First-principles data

tetragonal HfTiPt4Zn2(112) [P4/mmm] by DFT-r2SCAN -> E_surf 1.6 J m⁻²
Mn2FeB4 [Immm], (141) surface by DFT-r2SCAN -> vacuum work function 4.3 eV
L10 FeNi(201) [P4/mmm] by DFT-r2SCAN -> E_surf 2.6 J m⁻²
tetragonal KCo2S2 [I4/mmm] by DFT-r2SCAN (remark: the magnetic order is undecided) -> largest atomic magnetic moment 2.20 μ_B, volume magnetization μ_0M 0.00 T, absolute spin polarisation at the Fermi level 0.00 %, ferromagnetic stabilization energy relative to the lowest competing magnetic order -1 meV per magnetic atom
tetragonal ZnBe3Se4 [P-4m2], carriers: holes by PBEsol, with HSE06's band energies -> μ_p along the axis of maximum hole mobility, from full matrix elements 160 cm² V⁻¹ s⁻¹, in-plane hole mobility (ab plane of a tetragonal, trigonal or hexagonal crystal) 160 cm² V⁻¹ s⁻¹, c-axis hole mobility (tetragonal, trigonal or hexagonal crystal) 140 cm² V⁻¹ s⁻¹, p-type weighted mobility μ_p(m_d*/m_0)^(3/2) 59 cm² V⁻¹ s⁻¹, momentum relaxation time τ_m for holes 55 fs, thermopower magnitude at a hole density of 10¹⁸ cm⁻³ from the same model 380 μV/K
orthorhombic In2GeO2N2 [Imma] by r2SCAN+rVV10 -> mean atomic volume 12 Å³ per atom
trigonal BaCdTe2 [P3m1] by r2SCAN+rVV10 -> E_form -1.2 eV/atom
tetragonal LiYBi2(102) [P4/nmm] by DFT-r2SCAN -> E_surf 0.6 J m⁻²
rhombohedral Cu6Cr3RhMo4O24 [R-3] by derived from Berry phases for the Born charges (r2SCAN) -> largest principal Born effective charge of Mo 11.26 e
rhombohedral DyNi3Al9 [R32] by DFT-r2SCAN -> E_form -0.6 eV/atom
hexagonal Ti2VC3 [P6_3/mmc] by DFT-r2SCAN -> mean atomic volume 10 Å³ per atom
hexagonal Zr5Pb3 [P6_3/mcm] by DFT-r2SCAN -> mean atomic volume 24 Å³ per atom; vs lab value: volume 23.04 Å³/atom (diffraction)
NaAu3Ga4S8 [Pbam], gap: own, wavelength: 589, thickness: 500 by r2SCAN with independent particles and r2SCANh's gap -> variation of the optical absorption onset with polarisation 0.94 eV, linear absorption coefficient at a wavelength of 589 nm 0.00 per μm, maximum theoretical power conversion efficiency (PCE) of a solar absorber layer 500 nm thick 7.4 %, high-frequency dielectric constant ε_∞ in the independent-particle approximation 5.78
hexagonal Ti5Sn3 [P6_3/mcm] by DFT-r2SCAN -> root-mean-square Fermi speed ⟨v_F²⟩^(1/2) 2.20 10⁵ m/s, unscreened plasma frequency along a 1.77 eV, ħω_p,b 1.77 eV, plasma frequency ω_p along c 2.58 eV
tetragonal Zn2AuGaSe4 [I-42m] by DFT-HSE06 -> computed min. direct gap 1.33 eV
L12 Fe3Ga by r2SCAN, from the optical spectrum -> plasma frequency of the Drude term 3.69 eV
orthorhombic magnesium orthogermanate (Mg2GeO4) [Imma] by DFT-r2SCAN -> mean atomic volume 10 Å³ per atom; vs lab value: Mg2GeO4 (Fd-3m): volume 10.01 Å³/atom (diffraction)
6H-gallium nitride by DFT-HSE06 -> computed bandgap energy 3.1 eV; vs lab value: GaN (wurtzite, P63mc): band gap 3.4 eV (at Γ)
tetragonal CaCo2Cu2 [I4/mmm] by DFT-r2SCAN -> net magnetization 0.7 μB/atom
monoclinic hexachlorobenzene (C6Cl6) [P2_1/c], (30-1) facet by r2SCAN+rVV10 -> E_surf 0.1 J m⁻²
tetragonal AlBN2 [P-4m2], temperature: 300, grain: 20, mass of: B, mass: 27.0 by Boltzmann equation in r2SCAN, with B's mass set to 27 -> orientation-averaged phonon thermal conductivity at room temperature from the Boltzmann transport equation using r²SCAN and a modified mass for one element 62.28 W/(m K), lattice thermal conductivity along the most conductive direction at room temperature (BTE, r2SCAN, atomic mass of one element changed) 69.55 W/(m K), minimum over directions of the lattice thermal conductivity κ_l at room temperature from r2SCAN Boltzmann transport with mass substitution on one element 47.73 W/(m K), ratio of maximum to minimum directional lattice thermal conductivity at room temperature from the Boltzmann transport equation with r2SCAN and an altered atomic mass for one element 1.46, mean phonon thermal conductivity of the isotopically pure crystal at room temperature from the Boltzmann transport equation in r2SCAN, with the mass of one element altered 68.14 W/(m K), average phonon linewidth-to-frequency ratio at room temperature from the r2SCAN Boltzmann transport equation with the mass of one element modified 0.72 %
orthorhombic GaAs5 [Pbam], carriers: electrons by HSE06 with spin-orbit coupling where it matters, over all directions -> average electron effective mass 0.30 mₑ
rhombohedral rubidium niobate (RbNbO3) [R3m] by DFT-r2SCAN -> static dielectric constant 20; vs lab value: RbNbO3 (Amm2): static permittivity 76 (powder, 200 K, dielectric measurement)
rhombohedral bismuth titanate (Bi4Ti3O12) [R-3] by DD-RSH-CAM with spin-orbit coupling -> computed minimum direct energy gap less the fundamental gap with the dielectric-dependent range-separated hybrid DD-RSH-CAM 0.09 eV
tetragonal Ba5Co2N4 [P4/ncc], temperature: 300 by Boltzmann equation in r2SCAN (remark: without scattering by spins) -> κ_l,avg (300 K, phonon BTE, r2SCAN) 1.10 W/(m K), κ_lat along the lowest-conductivity axis (T = 300 K, BTE, r²SCAN) 1.06 W/(m K), ratio of κ_L in the most conductive direction to that in the least conductive at room temperature (Boltzmann transport, r²SCAN) 1.11
hexagonal NaVW2S6 [P6_3/mcm] by r2SCAN+rVV10 -> mean atomic volume 19 Å³ per atom
trigonal Mg10N [P-3m1] by DFT-r2SCAN -> G 26 GPa, modulus of elasticity 65 GPa
TlAlSe2 [I4/mcm] by r2SCAN+rVV10 -> volumetric mass density 6.25 g/cm3, decomposition energy (negative if stable) -71 meV/atom, atomization energy per atom 3.75 eV/atom
monoclinic Ni2VO4F [P2_1/c], temperature: 300, mass of: V, mass: 74.9 by Boltzmann equation in r2SCAN+U, with V's mass set to 74.9 (remark: without scattering by spins) -> r2SCAN+U phonon thermal conductivity in the b direction at room temperature from the Boltzmann transport equation with one element's atomic mass changed 5.16 W/(m K), r²SCAN+U Boltzmann transport lattice thermal conductivity κ_lat along c at room temperature with one element assigned a different mass 7.57 W/(m K)
rhombohedral LiNb(BO3)2 [R-3] by r2SCANh -> static dielectric constant 22
hexagonal lithium calcium phosphate (LiCaPO4) [P6_3] by DD-r2SCANH -> computed bandgap energy 9.5 eV
Al2Sn3F12 [C2/m] by DFT-r2SCAN -> volumetric mass density 4.34 g/cm3, atomization energy per atom 4.66 eV/atom